[r2SCAN] EuRu₂C₂ in #70: volume per atom = 13.8 Å³/atom
[r2SCAN] ScF3 in Pm-3m: volume per atom = 16.4 Å³/atom [lab value: volume = 16.15 Å³/atom (300 K, diffraction)]
[r2SCAN] LaCuTe2 in P21/c: volume per atom = 28.4 Å³/atom
[r2SCAN] BaZnCl₄ in #52: volume per atom = 28.8 Å³/atom [lab value: BaZnCl4 (Pbcn): volume = 28.37 Å³/atom (diffraction)]
[r2SCAN] TiNb₆S₈ in #10: volume per atom = 16.5 Å³/atom
[HSE06+D3] GeIBr in #166: volume per atom = 31.3 Å³/atom
[r2SCAN] half-Heusler MgCuSb in F-43m: volume per atom = 19.7 Å³/atom [lab value: volume = 19.55 Å³/atom (diffraction)]
[r2SCAN] Li₂MgCl₄ in #65: volume per atom = 19.6 Å³/atom
[r²SCAN+rVV10] CdP₂H₆I₂ in #36: volume per atom = 20.3 Å³/atom
[r2SCAN] RaBaPtTe in #216: volume per atom = 34.6 Å³/atom
[PBEsol] GaAlSiO5 in P-1: volume per atom = 9.7 Å³/atom
[rev-vdW-DF2] Ac₂BiI₂ in #166: volume per atom = 43.1 Å³/atom
[r2SCAN] LaEuN2 in R-3m: volume per atom = 17.4 Å³/atom
[r²SCAN+D4] GaAlS₃ in #9: volume per atom = 21.4 Å³/atom
[r²SCAN+rVV10] CeZrSb in #129: volume per atom = 27.4 Å³/atom
[r2SCAN] InAlF6 in R-3: volume per atom = 12.5 Å³/atom
[r²SCAN+rVV10] Na₂Y₃Au₄ in #139: volume per atom = 23.6 Å³/atom
[r2SCAN] SnCO₃ in #167: volume per atom = 14.1 Å³/atom
[r²SCAN+rVV10] RbNdTe₄ in #125: volume per atom = 36.3 Å³/atom [lab value: volume = 36.10 Å³/atom (diffraction)]
[r²SCAN+rVV10] NbO2Br in Cmcm: volume per atom = 17.1 Å³/atom
[r²SCAN+rVV10] Th₂H(NH₂)N₂ in #8: volume per atom = 12.4 Å³/atom
[r2SCAN] Ti4B8H in Fmm2, no spin: volume per atom = 8.0 Å³/atom
[PBE] C14 Laves phase YTc₂: volume per atom = 18.5 Å³/atom [lab value: volume = 18.43 Å³/atom (diffraction)]
[r²SCAN+rVV10] Cr₂UO₉ in #2: volume per atom = 15.3 Å³/atom
[PBE] Cs₂Lu₆In₉ in #65: volume per atom = 32.5 Å³/atom
[r2SCAN] hexagonal Ti₅Si₃: volume per atom = 15.3 Å³/atom [lab value: volume = 15.57 Å³/atom (diffraction)]
[r2SCAN] CsBeScTe3 in Cmcm: volume per atom = 33.2 Å³/atom
[PBE] BaSi₂ in #65: volume per atom = 25.4 Å³/atom [lab value: BaSi2 (P-3m1): volume = 25.20 Å³/atom (diffraction)]
[r2SCAN] SrY₄Si₄ in #59: volume per atom = 25.1 Å³/atom
[PBE] CaRh₂As₂ in #139: volume per atom = 18.9 Å³/atom
[r²SCAN+rVV10] Tl₅P₃O₁₀ in #5: volume per atom = 17.9 Å³/atom
[r²SCAN+rVV10] CeP₂ in #14: volume per atom = 21.4 Å³/atom